DFT results

At the PBE level, Ge3Si3N8 [Imm2] (+2.25% uniaxial strain along [100], other dimensions held) shows a mean distance to the nearest neighbour of 1.884 Å, a shortest distance from N to its first shell of neighbours of 1.831 Å and a longest distance from N to its first shell of neighbours of 2.018 Å.
According to PBE+D3(BJ), CuCl2 (copper(II) chloride) [P4/mmm, no. 123] has a formation energy of -0.31 eV per atom. In experiments on CuCl2 (C2/m), the formation enthalpy is -220 kJ/mol (298 K).
At the PBEsol level, B3Al2Sb5 [I-4m2, no. 119] (remark: doubtful: the gap is so narrow that the bands may be crossed or inverted) shows a calculated band gap of 0.07 eV.
At the MACE-MPA-0+D3(BJ) (machine-learned potential) level, SiO2 (silica) [Cmce, no. 64] (uniaxial strain ∥ [010]: +1.5%) shows a volume of 17.6 Å³ per atom. Measurements on unstrained SiO2 (P3221) find a volume of 12.56 Å³/atom (298 K, diffraction).
According to PBE+D3(BJ), Mg6CuSn [Amm2, no. 38] (+3% biaxial strain parallel to (001), zero out-of-plane strain) has a density of states within about 0.2 eV of the Fermi level of 0.375 states/eV per atom.
At the PET-MAD-S 1.6 (machine-learned potential) level, GaAlBN3 [P3m1] (at 3 GPa) shows a volume of 9.1 Å³ per atom.
At the PBEsol level, Al3Nb3N8 [Pm] shows a density of 4.223 g/cm³, a mean distance to the nearest neighbour of 1.894 Å, a lattice constant a of 7.752 Å, a lattice constant b of 3.315 Å, a lattice constant c of 8.061 Å and a β of the conventional cell of 116.4 °.
According to PBE, ordered In0.5Al0.5P [P3m1, no. 156] (biaxially strained by +0.5% in the (0001) plane) (remark: doubtful) has a mean electronic relative permittivity of 9.321.
At the GLLB-SC level, PbGe3Se4 [Pm, no. 6] (biaxially strained by +3% in the (001) plane) shows a calculated smallest direct gap of 1.800 eV.
According to r²SCAN, CaZn2As2 [P-3m1, no. 164] has a volume of 20.9 Å³ per atom. As measured, it has a volume of 21.03 Å³/atom (diffraction).
According to LDA, Tl3AsSe3 (thallium arsenic selenide) [R3m, no. 160] (in the unit cell of Tl3AsS3) has a calculated band gap of 0.30 eV. Experimentally, unstrained Tl3AsSe3 (R3m) has a band gap of 1.3 eV.
At the MACE-MPA-0 (machine-learned potential) level, ordered Sc0.625Al0.375N [P2/m, no. 10] shows a volume of 10.4 Å³ per atom.